HSE06 predicts that GaAlO3 (gallium aluminum oxide) (Cm, no. 8) has a calculated smallest direct gap of 4.899 eV. Measurements on GaAlO3 (alloy, R-3c) find a band gap of 6.45 eV (film, XPS energy-loss onset).

GGA-PBEsol gives Zr3Mo4CrN8 (zirconium molybdenum chromium nitride) (P3m1, no. 156) (remark: doubtful) a lattice constant a of 2.910 Å, a lattice constant c of 22.65 Å, a density of 8.214 g/cm³, a mean distance to the nearest neighbour of 2.169 Å, a shortest distance from Mo to its first shell of neighbours of 2.156 Å and a longest distance from Mo to its first shell of neighbours of 2.195 Å.

SCAN predicts that δ′-niobium(III) nitride (biaxial ε_∥ = -3%, (10-10) plane) has a volume of 10.2 Å³ per atom. In experiments on unstrained NbN (P63/mmc), the volume is 10.55 Å³/atom (diffraction).

HSE06@PBE predicts that θ-aluminum(III) oxide (+1.6% [010] uniaxial strain, lateral dimensions fixed) has a calculated band gap of 6.56 eV. In experiments on unstrained Al2O3 (θ, C2/m), the band gap is 7.4 eV.

GGA-PBEsol gives the W-Co compound WCo (P-6m2, no. 187) a lowest optical phonon at the zone centre (negative if imaginary) of 150.4 cm⁻¹.

GGA-PBE gives Cd2HgS2Se (P3m1, no. 156) a bulk modulus of 49 GPa.

PBE0@PBE predicts that GaInO3 II (+3% [0001] uniaxial strain, lateral dimensions fixed) has a calculated smallest direct gap of 3.821 eV. Experiment gives unstrained GaInO3 (β-Ga2O3 type, C2/m) a band gap of 3.3 eV (approximate).

vdW-DF-C09 predicts that PdNiTe4 (palladium nickel telluride) (P2/m, no. 10) (biaxial ε_∥ = -3%, (001) plane) has a density of states within about 0.2 eV of the Fermi level of 0.495 states/eV per atom, an energy relative to the unstrained cell of 13.97 meV/atom and a mean in-plane stress, positive in tension of -3.352 GPa.

GGA-PBE predicts that zirconium monosilicide (ZrSi) (P63/mmc, no. 194) ((0001)-plane biaxial strain: +1.6%, cell clamped out of plane) (remark: doubtful: the k-mesh, or the interpolation on it, may be too coarse) has a density of states within about 0.2 eV of the Fermi level of 0.352 states/eV per atom and a mean Fermi velocity of 4.143 10⁵ m/s.

GGA-PBE gives Y2TaNbO8 (yttrium tantalum niobium oxide) (C222, no. 21) a lattice constant a of 5.686 Å, a lattice constant b of 11.11 Å, a lattice constant c of 5.685 Å, a density of 5.359 g/cm³, a mean distance to the nearest neighbour of 2.025 Å and a shortest distance from O to its first shell of neighbours of 1.972 Å.

GGA-PBEsol gives sodium metaniobate (NaNbO3) (Pm, no. 6) a shortest distance from Nb to another atom of 1.857 Å.

MACE-MPA-0 (machine-learned potential) gives C2HfSi (P63mc, no. 186) an elastic constant C44 of 10.61 GPa, a Poisson's ratio (Hill average) of 0.419, a longitudinal speed of sound in a polycrystal of 5.163 km/s, a transverse speed of sound in a polycrystal of 1.927 km/s and an elastic Debye temperature of 273.8 K.

PBE+U gives BaCaV2O7 (barium calcium vanadium oxide) (Immm, no. 71) an energy of formation of -2.79 eV per atom.

GGA-PBEsol predicts that HfSnS4 (hafnium tin sulfide) (Cmmm, no. 65) (at 0.5 GPa) has a density of states within about 0.2 eV of the Fermi level of 0.105 states/eV per atom.

LDA predicts that Ti3NbSi8 (titanium niobium silicide) (Amm2, no. 38) has a density of states within about 0.4 eV of the Fermi level of 0.327 states/eV per atom.

MACE-MPA-0 (machine-learned potential) gives Pb2SnHfO6 (lead tin hafnium oxide) (P4/mmm, no. 123) a lowest optical phonon at the zone centre (negative if imaginary) of -110.9 cm⁻¹.